Calculated properties

## CuPt-ordered In0.5Ga0.5Sb(11-20) surface (R3m), 9.1 Å thick film
DFT (PBE) results
avg. NN distance rNN: 2.730 Å
separation of the film's two opposite outermost atomic planes: 7.737 Å
shortest interatomic distance: 2.675 Å

## 2H-WSe2 (P63/mmc), neutral Se vacancy, 24-atom cell, W-rich
r2SCAN+rVV10 results
defect formation energy: 2.41 eV

## CoNi2Al2 (Imm2), (010) surface, 3.5 Å film
SevenNet-0 (machine-learned potential) results
surface formation energy: 2.04 J m-2

## La3YO6 (P3m1), neutral O vacancy defect (VO) (site 4 of 6), 30-site supercell
DFT (PBE) results
average outward movement of the atoms coordinating the defect site: 0.101 Å
maximum atomic displacement in the host lattice: 0.113 Å

## hexagonal Na3Sb
r2SCAN meta-GGA results
atomic volume: 29.0 Å³ per atom
measured: volume 29.48 Å³/atom (diffraction)

## CuPt-ordered GaP0.5As0.5(11-20) surface, 3.9 Å thick film
DFT-LDA results
surface formation energy: 0.72 J m-2

## ZnWO4 (P2/c), neutral F interstitial, 24-atom cell
DFT (PBEsol) results
calculated largest energy gap near the Fermi level: 1.576 eV
calculated energy gap between occupied and unoccupied states: 0.920 eV

## GaAl2, (001) film, about 9 Å thick ({111} on the underlying cubic axes), with Sn for the outermost Al
DFT (PBE) results
work function φ: 4.02 eV

## orthorhombic LaTaO4
MACE-MPA-0+D3(BJ) (machine-learned potential) results
formation energy: -3.47 eV atom⁻¹

## Ga5PAs2Sb2(100) surface (Imm2), 6.3 Å thick film
DFT (PBE) results
conduction band minimum below the vacuum level: 4.58 eV

## Ti2ZrSnO8 (I-4)
WC results
conduction-band effective mass: 1.11 m0

## TaW2 (Fmmm), (001) surface, 6.8 Å film
optB86b-vdW results
electronic density of states near the Fermi level (within about 0.2 eV): 0.944 states/eV per atom